TaSiAs (P4/nmm) / anisotropic Eliashberg theory in r2SCAN / superconducting temperature by anisotropic Eliashberg theory in r2SCAN 0.0 K
Sc<sub>6</sub>Se<sub>2</sub>S (P2<sub>1</sub>/c) / anisotropic Eliashberg theory in r2SCAN / superconducting temperature by anisotropic Eliashberg theory in r2SCAN 0.0 K
SrPd2P2 (I4/mmm) / anisotropic Eliashberg theory in r2SCAN / superconducting temperature by anisotropic Eliashberg theory in r2SCAN 1.6 K [experimental value: superconducting temperature = 0.7 K (by heat capacity, on a single crystal)]
Y<sub>3</sub>SnN<sub>2</sub> (P6<sub>3</sub>/mmc) / anisotropic Eliashberg theory in r2SCAN / superconducting temperature by anisotropic Eliashberg theory in r2SCAN 0.1 K
perovskite CaNbO<sub>3</sub> / anisotropic Eliashberg theory in r2SCAN / superconducting temperature by anisotropic Eliashberg theory in r2SCAN 0.2 K
Cu7Ag (Fm-3m) / anisotropic Eliashberg theory in r2SCAN / superconducting temperature by anisotropic Eliashberg theory in r2SCAN 0.0 K
ZrNbB<sub>3</sub> (Cmcm) / anisotropic Eliashberg theory in r2SCAN / superconducting temperature by anisotropic Eliashberg theory in r2SCAN 0.0 K
LiSc2O3 (Cmmm) / anisotropic Eliashberg theory in r2SCAN / superconducting temperature by anisotropic Eliashberg theory in r2SCAN 3.8 K